According to Boltzmann equation in the hybrid HSE06, magnesium zinc vanadium oxide (Mg₂ZnV₂O₈) (I-4, tetragonal) (temperature: 200) has a mean phonon thermal conductivity at 200 K from Boltzmann transport with the HSE06 hybrid functional of 1.37 W m⁻¹ K⁻¹, a HSE06-BTE phonon thermal conductivity at 200 K, minimised over all directions of 0.93 W m⁻¹ K⁻¹, a lattice thermal conductivity anisotropy ratio κ_max/κ_min at 200 K (BTE, HSE06) of 1.71, an average phonon linewidth as a percentage of frequency at 200 K from a BTE calculation at the HSE06 level of 3.45 % and a fractional contribution of the wave-like channel to κph at T = 200 K (BTE, HSE06 force constants) of 48.95 %. At the r2SCAN+rVV10 level, thallium indium telluride (TlIn₃Te₃) (Pnnm, orthorhombic) (temperature: 300) shows a phonon thermal conductivity κph in the direction where it is highest, from the Boltzmann equation with r2SCAN at 300 K of 0.91 W m⁻¹ K⁻¹, a lattice contribution to the thermal conductivity at 300 K (directional average, single isotope per element, r2SCAN + BTE) of 0.68 W m⁻¹ K⁻¹, a fractional four-phonon contribution to the inverse lifetime of heat-carrying phonons at 300 K from Boltzmann transport theory at the r2SCAN level of 13.4 %, a Λ at κ_cum/κL = 0.5 (r2SCAN phonon BTE, 300 K) of 35.2 nm, a lattice thermal conductivity along the a axis at 300 K from the Boltzmann transport equation with r2SCAN of 0.47 W m⁻¹ K⁻¹ and a κL along b at 300 K (r2SCAN, phonon BTE) of 0.64 W m⁻¹ K⁻¹. At the r2SCAN+rVV10 level, Cu₂SiTe₃ (Cc, monoclinic) shows a phonon thermal conductivity κph in the direction where it is highest, from the Boltzmann equation with r2SCAN at 300 K of 7.26 W m⁻¹ K⁻¹. At the r2SCAN+rVV10 level, calcium palladium silicide (Ca₆PdSi₂) (P-62m, hexagonal) (remark: the magnetic order is undecided) shows a net magnetic moment μ of 0.03 μB per atom. At the Boltzmann equation in PET-MAD, on a structure that the potential relaxed and DFT didn't level, CsSr10SnSb9 (Iba2) (temperature: 300) shows a coherence (tunnelling) conductivity normalised to total κL at 300 K (BTE, MLIP force constants) of 66.72 %, a fraction of the scattering of heat-carrying phonons arising from four-phonon (4ph) processes at 300 K in a Boltzmann transport calculation with a machine learning interatomic potential (MLIP) of 14.9 %, a Λ at κ_cum/κL = 0.5 (MLP-based phonon BTE, 300 K) of 7.0 nm, a κph(300 K) along a from Boltzmann transport with a machine-learned force field of 0.32 W m⁻¹ K⁻¹, a κL along b at 300 K (BTE, MLIP) of 0.28 W m⁻¹ K⁻¹ and a κL,c(300 K) from MLIP + phonon BTE of 0.34 W m⁻¹ K⁻¹. According to r2SCAN meta-GGA, scandium iron carbide (ScFeC₂) (P4/nmm, tetragonal) has a bulk modulus of 178 GPa. According to Boltzmann equation in PET-MAD, on a structure that the potential relaxed and DFT didn't, gallium phosphide (GaP) (F-43m, cubic) (temperature: 300) has a coherence (tunnelling) conductivity normalised to total κL at 300 K (BTE, MLIP force constants) of 0.72 %, a fraction of the scattering of heat-carrying phonons arising from four-phonon (4ph) processes at 300 K in a Boltzmann transport calculation with a machine learning interatomic potential (MLIP) of 18.9 %, a Λ at κ_cum/κL = 0.5 (MLP-based phonon BTE, 300 K) of 630.9 nm, a κph(300 K) along a from Boltzmann transport with a machine-learned force field of 88.66 W m⁻¹ K⁻¹, a κL along b at 300 K (BTE, MLIP) of 88.66 W m⁻¹ K⁻¹ and a κL,c(300 K) from MLIP + phonon BTE of 88.66 W m⁻¹ K⁻¹. In experiments on it, the thermal conductivity is 110 W/(m K) (300 K) and the thermal conductivity is 75.2 W/(m K) (cubic, 298 K). At the r2SCAN+rVV10 level, a (0001)-oriented surface of Be₂N₃H₃B₂F₄ (P3, trigonal) shows a γ_surf of 0.24 J m⁻². At the r2SCAN+rVV10 level, ordered BaIn₂As₀.₅P₁.₅ (P3m1, trigonal) shows a bulk modulus of 54 GPa. According to r2SCAN+rVV10, Bi17As2 (C2/m) has a cell volume per atom of 33.5 A^3/atom. According to r2SCAN meta-GGA, a (100)-oriented surface of RhLiGeO₄ (Imma, orthorhombic) has a γ_surf of 1.51 J m⁻². According to r2SCAN meta-GGA, Ti5V4Fe15Si8 (F-43m) (remark: the magnetic order is undecided) has a net magnetic moment μ of 0.18 μB per atom. At the r2SCAN meta-GGA level, Gd6CoTe2 (P-62m) shows a theoretical density of 8.45 g/cc, an E_hull (compound itself excluded from the hull) of 29 meV/atom, a cohesive energy (E_coh) of 4.43 eV per atom and a density of states at the Fermi energy of 0.83 per eV per atom. According to r2SCAN meta-GGA, barium lanthanum thorium telluride (BaLaThTe₃) (P3m1, trigonal) has a cell volume per atom of 35.9 A^3/atom. At the Boltzmann equation in the hybrid HSE06 level, silver nickel cobalt oxide (AgNiCoO₄) (Pna2₁, orthorhombic) (temperature: 300) shows a mean phonon thermal conductivity at 300 K from Boltzmann transport with the HSE06 hybrid functional of 36.59 W m⁻¹ K⁻¹, a HSE06-BTE phonon thermal conductivity at 300 K, minimised over all directions of 8.23 W m⁻¹ K⁻¹, a lattice thermal conductivity anisotropy ratio κ_max/κ_min at 300 K (BTE, HSE06) of 6.34, an average phonon linewidth as a percentage of frequency at 300 K from a BTE calculation at the HSE06 level of 1.41 % and a fractional contribution of the wave-like channel to κph at T = 300 K (BTE, HSE06 force constants) of 1.04 %. According to r2SCAN+U, neptunium tungsten oxide (NpWO₆) (I4/m, tetragonal) has a ΔHf of -2.57 eV per atom.